## tetragonal TaNbSi4 (space group No. 123)
rev-vdW-DF2 results
ΔEf: -0.41 eV atom⁻¹

## tetragonal TaMo3 (space group No. 123)
DFT-PBE results
Fermi velocity averaged over the Fermi surface: 6.567 10⁵ m/s

## half-Heusler ScNiSb, under biaxial strain of +2.25% in the (001) plane, other dimensions fixed
PBEsol+SOC results
calculated bandgap energy: 0.16 eV
experimental value: unstrained ScNiSb (F-43m): band gap 0.38 eV (Arrhenius fit of resistivity)

## cubic Nb3Au5 (space group No. 229)
PET-OMAD-S (machine-learned potential) results
maximum phonon frequency at Γ (simulation cell): 179.7 1/cm

## Cu3Au-type TiPt3
DFT-PBE results
calculated bandgap energy: 0.00 eV

## rock-salt strontium monotelluride (space group No. 225), external pressure of 1 GPa
MS2 results
electron effective mass m*: 0.35 m_e

## HfTiC2 (space group P4/mmm)
PET-OMAD-S (machine-learned potential) results
Voigt–Reuss–Hill shear modulus: 159.7 GPa
Young's modulus (Voigt–Reuss–Hill average): 394.6 GPa
maximum phonon frequency at Γ (simulation cell): 645.7 1/cm
energy relative to the composition-weighted average of TiC and HfC in their Fm-3m forms: 64.63 meV/atom
Poisson's ratio (Hill): 0.235
polycrystalline longitudinal sound velocity: 7.044 km s⁻¹

## trigonal BeZnSeTe (space group No. 156)
DFT-PBEsol results
single-crystal elastic constant C13: 31.36 GPa
single-crystal elastic constant C33: 138.3 GPa
single-crystal elastic constant C44: 27.26 GPa
Poisson's ratio (Hill): 0.273
polycrystalline longitudinal sound velocity: 4.534 km s⁻¹
isotropic aggregate VS: 2.534 km s⁻¹